Crystal; Symmetry; Case; Functional; Remark; Result; expt.
KMn2N2; I4/mmm; -; DFT-r2SCAN; -; V/N 15.1 Å^3/atom; -
Pt8In2Si; P4/mmm; -; DFT-r2SCAN; -; K_0 220 GPa; -
CsTlO2; R-3m; start: r²SCAN; GW (G₀W₀@r²SCAN); -; calculated E_gap 2.24 eV; -
HgCdTe2; Pmc21; -; DFT-HSE06; -; calculated E_gap 0.76 eV; -
Pb3(CO3)2F2; C2; -; r²SCAN+rVV10; -; V/N 14.2 Å^3/atom; -
Eu6Pb2NF; Fm-3m; -; DFT-r2SCAN; -; K_0 45 GPa; -
CrOF; P3m1; -; r²SCAN+rVV10; the magnetic order is undecided; magnetic moment 1.00 μ_B/atom; -
defect chalcopyrite CdGa2Te4; -; -; r²SCANh; -; V/N 32.7 Å^3/atom; volume 31.32 Å³/atom (diffraction)